First-principles data

According to r2SCAN meta-GGA, CsSb(PO₄)₂ (R-3) has a volume per atom of 15.7 Å³ per atom. Experimentally, CsSb(PO4)2 (P-3) has a volume of 15.50 Å³/atom (293 K, diffraction).
At the r2SCAN meta-GGA level, LaRuRh₂Ga₄ (R-3m) shows a principal component of the electric field gradient at the lanthanum site of 3.22 ×10²¹ V/m², a La-site field-gradient asymmetry parameter of 0.00, a size of the La NMR quadrupolar coupling CQ of 16.1 MHz, a frequency of the uppermost La NQR line of 3.44 MHz, a principal component of the electric field gradient at the ruthenium site of -3.00 ×10²¹ V/m² and a Ru-site field-gradient asymmetry parameter of 0.00.